DFT results

DFT-LDA gives monoclinic gallium germanium telluride [C2/m, #12] (remark: doubtful: differences from other cells or methods may come from unequal k-meshes, smearings or other settings; without LO-TO splitting) a highest optical phonon frequency at Γ of 295 cm-1. In experiments on GaGeTe (alpha, trigonal layered, R-3m), the highest zone-centre phonon is 296 cm⁻¹ (300 K, Raman scattering).

HSE predicts that w-boron nitride [P6₃mc, #186] ([11̄00]–[112̄0] shear strain: +1.12%) (remark: without LO-TO splitting) has a highest optical phonon frequency at Γ of 1156 cm-1. In the lab, unstrained BN (hexagonal, AA' stacking, P63/mmc) shows a highest zone-centre phonon of 1367 cm⁻¹ (infrared spectroscopy).